1. alpha-Bi2SeO5 (Aem2), +0.8% biaxial strain in the (100) plane: r²SCAN+D3(BJ) length of lattice vector a 11.28 Å, b-axis length 16.40 Å, cell parameter along the c axis 5.524 Å, mass density 7.499 g/cc, mean nearest-neighbour (NN) spacing 1.929 Å, smallest first-neighbour distance of oxygen 1.694 Å; vs lab value: Bi2SeO5 (Aem2): a = 11.425, b = 16.244, c = 5.487 Å (293 K, diffraction, on the paper's own axes)
2. ordered Ge0.2Si0.8C (P3m1): DFT (r2SCAN) frequency of the lowest Γ-point optical mode (negative values denote imaginary frequencies) 138.2 cm-1, average κL at 300 K 220.3 W m⁻¹ K⁻¹, 300 K lattice thermal conductivity (LTC) transverse to the c axis 271.5 W m⁻¹ K⁻¹, directionally averaged lattice thermal conductivity at 300 K without isotope scattering 285.1 W m⁻¹ K⁻¹
3. Hf3InN4 (Pm-3m): PET-OMAD-S (machine-learned potential) formation energy from the elements -1.3 eV atom⁻¹
4. Cs2AlVTe4 (C2): DFT (LDA) volume per atom 37 Å³ per atom
5. MgCu2O3 (Pmmn): DFT (LDA) DOS near EF (about ±0.4 eV) 0.353 states/eV per atom
6. Hf4GaPb (I422): DFT (r2SCAN) DOS near EF (about ±0.2 eV) 0.552 states/eV per atom
7. In2SiS (R-3m): DFT-PBEsol frequency of the lowest Γ-point optical mode (negative values denote imaginary frequencies) 88.18 cm-1
8. TiPSe (Immm): DFT-PBEsol frequency of the lowest Γ-point optical mode (negative values denote imaginary frequencies) 137.7 cm-1